Ba3 Mo1 O6 in P2_1/c; a learned potential, which relaxed it where DFT didn't; volume V from ML-potential-only geometry optimization 16.56 A^3/atom; ΔE_f (MLIP-only relaxation) -2.803 eV atom⁻¹; energy above hull after MLIP-only relaxation 36 meV per atom
RhPd3PtZn5 in R3m; r²SCAN; net magnetic moment μ 0.00 μB per atom
ordered V3Ga0.5Al0.5 in Pm-3; PBE; largest atomic magnetic moment 0.18 μB; magnetization 0.17 T; absolute value of the spin polarization at E_F 13 %; magnetic energy difference ΔE = E_other − E_FM (lowest-energy other order) 1 meV per magnetic atom
CaSiN2 in Ima2; r2SCANh; mean atomic volume 12.3 A^3/atom [experiment: CaSiN2 (Pbca): volume 12.11 Å³/atom (150 K, diffraction)]
O6 Si1 Sr2 V1 in Fm-3m; r²SCAN; bulk modulus 195 GPa
Al1 H6 O12 U3 in R-3; r2SCAN+U; bulk modulus 39 GPa
Cl2 S1 in P2_1; r2SCAN+rVV10; mean atomic volume 25.9 A^3/atom
ordered Sn1.8Si3.2O6S4 in C2, compare: mixture; RPBE against the same mixture; RPBE reaction energy for formation from the competing phases 24 meV per atom
Br1 Ho1 O1 in P4/nmm; r2SCAN+rVV10; crystallographic density D_x 7.31 g/cm^3; formation energy with respect to competing phases -113 meV per atom
B12 Zr1 in Fm-3m; PBE; mean atomic volume 7.8 A^3/atom [experiment: volume 7.82 Å³/atom (293 K, diffraction)]
W2TeSeS2 in Pm; r2SCAN+D4; mean atomic volume 20.6 A^3/atom
In1 Lu1 Te4 Tl2 in I-42m; HSE06; calculated direct gap E_g^dir 1.48 eV; crystallographic density D_x 7.27 g/cm^3; formation energy with respect to competing phases 91 meV per atom
Ca(OH)2 in Pmn21; r2SCAN+rVV10; net magnetic moment μ 0.00 μB per atom
Ni1 O3 Y1 in P2_1/c; r2SCAN+U; largest atomic magnetic moment 1.48 μB; magnetization 0.22 T; magnetic energy difference ΔE = E_other − E_FM (lowest-energy other order) 17 meV per magnetic atom [experiment: ordered moment 1.4 μB (monoclinic perovskite, for Ni, Ni2+ site of charge-disproportionated structure)]
Ge1 Mo1 Ti1 in Pnma; r²SCAN; G-modulus 96 GPa; Young's modulus E 246 GPa
Cs1 Mo2 Nb1 S6 in P-6; r2SCAN+rVV10; ΔH_f -1.20 eV atom⁻¹
Fe1 Nb1 O4 in I4_1md; r2SCAN+rVV10; net magnetic moment μ 0.00 μB per atom
Li3Fe6O10 in P1; r2SCAN+U; mean atomic volume 9.8 A^3/atom
Mn1 O5 V2 in Cc; r2SCAN+U; largest atomic magnetic moment 3.91 μB; magnetization 0.00 T; magnetic energy difference ΔE = E_other − E_FM (lowest-energy other order) -1 meV per magnetic atom
B1 S3 Tb1 in P6_3/m; r²SCAN (remark: 4f moments left out); net magnetic moment μ 0.00 μB per atom
I1 Li2 O7 V1 in P1; r2SCAN+U; ΔH_f -1.51 eV atom⁻¹
AgTaB2O6 in Pmn21; r²SCAN; crystallographic density D_x 5.05 g/cm^3; formation energy with respect to competing phases 46 meV per atom; E_coh 6.41 eV atom⁻¹
Mo1 Nb1 O6 Ra2 in Fm-3m; r²SCAN; crystallographic density D_x 8.60 g/cm^3; E_coh 6.03 eV atom⁻¹
Cl2 Nb1 Se2 in P-1; r2SCAN+rVV10; crystallographic density D_x 4.49 g/cm^3; formation energy with respect to competing phases -9 meV per atom; E_coh 4.13 eV atom⁻¹